Calculated properties

Task: estimate the PET-OMAD-S (machine-learned potential) result for Pt$_{6}$CdAg$_{3}$ (Pm).
Answer: volume 15.7 Å³ per atom

Q: What does MACE-MPA-0 (machine-learned potential) give for Mg$_{3}$Au$_{2}$In (P4/mmm)?
A: The volume is 19.7 Å³ per atom.

Q: What does PBEsol give for ZrTiPd$_{2}$Cu$_{2}$In$_{2}$ (P$\bar{4}$m2)?
A: The volume is 16.1 Å³ per atom.

Task: estimate the r2SCAN result for FrCsPb$_{2}$F$_{6}$ (Fm$\bar{3}$m) (-1.6% biaxial strain in the (111) plane).
Answer: volume 22.5 Å³ per atom

Task: estimate the PBEsol result for W$_{8}$NbMo (P$\bar{1}$) (-1.5% biaxial strain in the (001) plane).
Answer: volume 15.5 Å³ per atom

Task: estimate the MACE-MPA-0 (machine-learned potential) result for stannite-type Cu$_{2}$ZnGeTe$_{4}$ (-3% uniaxial strain along [110]).
Answer: volume 28.1 Å³ per atom

Q: What does LDA give for Mg$_{3}$Sr (Fm$\bar{3}$m)?
A: The volume is 26.4 Å³ per atom.

Q: What does PBEsol give for NbNi6Sn (P4/mmm)?
A: The volume is 12.2 Å³ per atom.

Q: What does PET-MAD-S 1.6+D3(BJ) (machine-learned potential) give for CuAgRb2Te2 (P-6m2, no. 187)?
A: The volume is 31.9 Å³ per atom.

Task: estimate the r2SCAN result for Ca$_{3}$Ni$_{2}$O$_{5}$ (Immm).
Answer: volume 11.7 Å³ per atom

Task: estimate the PBEsol result for Sn2PbSi (P3m1) (at 1.5 GPa).
Answer: volume 31.1 Å³ per atom

Task: estimate the MACE-MPA-0 (machine-learned potential) result for BaCo$_{2}$F$_{6}$ (P$\bar{3}$1m) (+0.8% uniaxial strain along [11-20]).
Answer: volume 16.6 Å³ per atom

Q: What does r2SCAN give for ErNbAl$_{4}$ (F$\bar{4}$3m)?
A: The volume is 17.5 Å³ per atom.

Task: estimate the PBEsol result for Ag$_{2}$PbBr$_{4}$ (C2/m) (-0.75% biaxial strain in the (010) plane) (remark: doubtful).
Answer: volume 30.8 Å³ per atom

Q: What does HSE06 give for Ba$_{2}$MgIn$_{3}$ (Cm) (+0.75% biaxial strain in the (001) plane)?
A: The volume is 33.5 Å³ per atom.

Task: estimate the LDA result for Al$_{2}$CS (P$\bar{4}$m2) (at 3 GPa).
Answer: volume 14.4 Å³ per atom

Task: estimate the r2SCAN+rVV10 result for C49 zirconium disilicide.
Answer: volume 16.7 Å³ per atom
Experiment gives ZrSi2 (Cmcm) a volume of 16.71 Å³/atom (diffraction).

Q: What does HSE06 give for Cd$_{5}$ZnSeS$_{3}$Te$_{2}$ (Cm) (-2% biaxial strain in the (010) plane)?
A: The volume is 27.6 Å³ per atom.

Q: What does r2SCAN+SOC give for TaTiC (Cm)?
A: The volume is 13.4 Å³ per atom.

Q: What does PET-OMat-S (machine-learned potential) give for TiCrNiAl (F$\bar{4}$3m)?
A: The volume is 13.3 Å³ per atom.

Q: What does r2SCAN-L give for α-NbPd$_{3}$?
A: The volume is 15.5 Å³ per atom.
Experimentally, NbPd3 (I4/mmm) has a volume of 15.01 Å³/atom (diffraction).

Task: estimate the MACE-MPA-0 (machine-learned potential) result for yttrium orthoaluminate (YAlO$_{3}$) (P2$_{1}$/m).
Answer: volume 13.8 Å³ per atom
When YAlO3 (P63/mmc) is measured, the volume is 12.34 Å³/atom (diffraction).

Q: What does HSE06 give for Fr$_{2}$K$_{2}$OBr$_{2}$ (I4/mmm)?
A: The volume is 37.9 Å³ per atom.

Task: estimate the revTPSS result for B2 nickel monoaluminide (-2% uniaxial strain along [110]).
Answer: volume 11.6 Å³ per atom
In experiments on unstrained NiAl (Pm-3m), the volume is 11.96 Å³/atom (diffraction).